Simulation summary

According to r²SCAN+DMFT at 600 K with a fixed double counting, paramagnetic, In2V2O7 (C2/m) (double counting: fixed, kelvin: 600) has a paramagnet's gap by DMFT of 0.0 eV.
At the r²SCAN+DMFT at 600 K, paramagnetic level, BaSrHfNbO<sub>6</sub> (F-43m) (double counting: following, kelvin: 600) shows a paramagnet's gap by DMFT of 0.0 eV.
At the PBEsol+DMFT at 600 K, paramagnetic level, Ca<sub>2</sub>FeAlPO<sub>3</sub> (P4/nmm) (double counting: following, kelvin: 600) shows a paramagnet's gap by DMFT of 0.0 eV, a mass enhancement by DMFT of 1.75, an electronic heat capacity coefficient γ by DMFT, per formula unit of 7.2 mJ/(mol K²), a paramagnet's largest lasting local moment along one axis by DMFT of 0.57 μB and a largest instantaneous local moment along one axis by DMFT of 1.87 μB.
According to r²SCAN+DMFT at 600 K, paramagnetic, Y2Ir2O7 (Fd-3m) (double counting: following, kelvin: 600) has a paramagnet's gap by DMFT of 0.0 eV. Experiment gives Y2Ir2O7 (Fd-3m) a band gap of 0.4 eV (optical conductivity at low temperature).
At the r²SCAN+DMFT at 600 K with a fixed double counting, paramagnetic level, Zr6FeGa2 (P-62m) (double counting: fixed, kelvin: 600) shows a paramagnet's gap by DMFT of 0.0 eV and a mass enhancement by DMFT of 1.03.
At the r²SCAN+DMFT at 600 K, paramagnetic level, CaNi(CO3)2 (R-3) (double counting: following, kelvin: 600) shows a paramagnet's gap by DMFT of 6.2 eV, a paramagnet's largest lasting local moment along one axis by DMFT of 1.90 μB and a largest instantaneous local moment along one axis by DMFT of 1.91 μB.
At the r²SCAN+DMFT at 600 K, paramagnetic level, Sr<sub>4</sub>Nb<sub>3</sub>O<sub>10</sub> (I4/mmm) (double counting: following, kelvin: 600) shows a paramagnet's gap by DMFT of 0.0 eV and a mass enhancement by DMFT of 1.25.
According to PBEsol+DMFT at 600 K, paramagnetic, Sr<sub>2</sub>FeAlPO<sub>3</sub> (P4/nmm) (double counting: following, kelvin: 600) has a paramagnet's gap by DMFT of 0.0 eV, a mass enhancement by DMFT of 1.88, an electronic heat capacity coefficient γ by DMFT, per formula unit of 7.8 mJ/(mol K²), a paramagnet's largest lasting local moment along one axis by DMFT of 0.68 μB and a largest instantaneous local moment along one axis by DMFT of 1.94 μB.
At the r²SCAN+DMFT at 600 K, paramagnetic level, barium cobalt tantalate (P-3m1) (double counting: following, kelvin: 600) shows a paramagnet's gap by DMFT of 3.8 eV, a paramagnet's largest lasting local moment along one axis by DMFT of 2.88 μB and a largest instantaneous local moment along one axis by DMFT of 2.90 μB.
According to r²SCAN+DMFT at 600 K with a fixed double counting, paramagnetic, LiTi4O8 (Cm) (double counting: fixed, kelvin: 600) has a paramagnet's gap by DMFT of 0.0 eV, a mass enhancement by DMFT of 1.28 and a paramagnet's largest lasting local moment along one axis by DMFT of 0.18 μB.
According to r²SCAN+DMFT at 600 K with a fixed double counting, paramagnetic, Heusler Fe<sub>2</sub>TiGa (double counting: fixed, kelvin: 600) has a paramagnet's gap by DMFT of 0.0 eV.